PET-MAD-S 1.6 (machine-learned potential) predicts that wurtzite GaN (P63mc) (+3% biaxial strain in the (11-20) plane) has an average volume per atom of 11.9 Å3/atom. Experiment gives unstrained GaN (P63mc) a volume of 11.52 Å³/atom (diffraction).
DFT-r2SCAN gives tetragonal Al<sub>6</sub>Ga<sub>4</sub>TaZr (I-42m) a mean density of states in a window of roughly ±0.4 eV centred on E<sub>F</sub> of 0.377 states/eV per atom and a highest Γ-point phonon frequency of the simulation cell of 353.2 cm^-1.